Simulation summary

## rock-salt MgO(001) surface, 4.2 Å thin film
HSE06@PBE results
E_vac − E_CBM: 1.60 eV
measured: MgO (Fm-3m): electron affinity 1 eV

## Cl3KSr (P4/mbm, No. 127)
PET-MAD-S 1.6 (machine-learned potential) results
formation energy per atom: -2.58 eV/atom

## LiP5(100) surface (Pna2_1, No. 33), 5.3 Å thin film
DFT-PBE results
VBM depth below vacuum: 4.56 eV

## InGaS2 (R3m)
vdW-DF results
remark: without LO-TO splitting
top zone-centre optical mode: 303 cm^-1

## Hf2MgO5 (Cmcm, No. 63)
DFT-PBEsol results
bulk modulus B: 161 GPa

## filled skutterudite Fe4LaP12
optB88-vdW results
mean density of states in a window of roughly ±0.4 eV centred on EF: 0.297 states/eV per atom

## AlGaIn2O6 (R3, No. 146)
DFT-PBE results
Voigt–Reuss–Hill shear modulus: 76.18 GPa
polycrystalline Young's modulus (Hill): 200.0 GPa
ω_max(Γ) of the simulation cell: 625.3 cm^-1
ΔH_mix relative to InGaO3 (R32) and InAlO3 (R32): -1.134 meV atom⁻¹
Poisson's ratio from the Hill-averaged bulk and shear moduli: 0.313
vL (polycrystal): 6.696 km s⁻¹

## xenotime O4PY, fluorine-for-oxygen substitution, on 1 of 24 sublattice sites
DFT-r2SCAN results
energy of substitution: 2.11 eV

## Al2NP (P3m1, No. 156), oxygen-for-nitrogen substitution, on 1 of 9 sublattice sites
DFT-PBEsol results
lattice parameter a: 3.497 Å
c-axis length: 5.707 Å
⟨dNN⟩ (dopant site, 4-fold coordination): 2.175 Å
change in cell volume per atom: 1.750 %

## C5Si3 (P3m1, No. 156)
DFT-PBE results
density ρ: 3.164 g cm⁻³
mean distance to the closest neighbouring atom: 1.773 Å
lattice parameter a: 2.985 Å
c-axis length: 9.817 Å
average distance between C and its 4 nearest neighbours: 1.816 Å
average distance between Si and its 4 nearest neighbours: 1.861 Å

## AgF4Li(001) surface (P2_1/c, No. 14), 12.1 Å thin film
PBE+D3(BJ) results
remark: doubtful: it includes the strain energy of another functional's geometry
γ_surf: 0.35 J/m^2

## W2SSe3 (P3m1), Sb substituting for Se (site 2 of 3), 1 in 12
DFT-HSE06 results
remark: doubtful
total spin magnetic moment of the cell: 0.500 μB
largest single-site spin moment (m_max): 0.066 μB

## CdMg2O4Zn (P4mm, No. 99)
DFT-PBEsol results
average volume per atom: 10.6 Å³ per atom

## α-AlHO2(110) surface, 5.5 Å thin film
DFT-PBEsol results
remark: doubtful: the cells may differ in a second way, such as a distortion that only some of them made, so their differences needn't come from the stated change
E_vac − E_CBM: 3.60 eV

## Al2AsP(11-20) surface (R3m, No. 160), 9.9 Å thin film
DFT-PBEsol results
mean distance to the closest neighbouring atom: 2.378 Å
slab thickness between the outermost nuclei: 8.521 Å
separation of the closest pair of atoms: 2.314 Å

## AsCu6Pt (Fm-3m, No. 225), mercury-for-platinum substitution, on 1 of 4 sublattice sites
DFT-PBE results
mean density of states in a window of roughly ±0.4 eV centred on EF: 0.375 states/eV per atom

## 1T-SnSe2 (P-3m1), sheet, 2 layers
HSE06@PBE results
computed energy band gap: 1.24 eV
measured: bulk SnSe2 (CdI2 type (C6), P-3m1): band gap 1.0 eV (indirect)

## AsIn, (110)-oriented slab, slab thickness of about 11 Å
SCAN results
E_vac − E_CBM: 4.16 eV

## HfSSe (C2/m, No. 12), ultrathin sheet, 1-layer slab
r²SCAN+rVV10 results
VBM depth below vacuum: 6.13 eV

## Zr2Si (I4/mcm)
DFT-PBEsol results
average volume per atom: 18.8 Å³ per atom
measured: volume 19.39 Å³/atom (diffraction)

## Ga3In3S2SeTe3, ultrathin sheet
PET-OMAD-S (machine-learned potential) results
in-plane ⟨Y2D⟩: 43.57 N/m

## TaMoSSe3 (P3m1), As substituting for S, 1 in 4
DFT-PBE results
remark: doubtful: it includes the strain energy of another functional's geometry
energy of substitution: 1.68 eV

## Pb3C2Ge (P3m1), B substituting for C (site 2 of 2), 12.5% B
DFT-r2SCAN results
lattice parameter a: 3.938 Å
c-axis length: 10.19 Å
⟨dNN⟩ (dopant site, 4-fold coordination): 2.359 Å
change in cell volume per atom: -0.276 %

## Ge3Si7 (Cm), Ga substituting for Si (site 2 of 7), 1 in 21
DFT-PBE results
lattice parameter a: 6.824 Å
b-axis length: 3.943 Å
c-axis length: 16.18 Å
⟨dNN⟩ (dopant site, 4-fold coordination): 2.444 Å
change in cell volume per atom: 0.551 %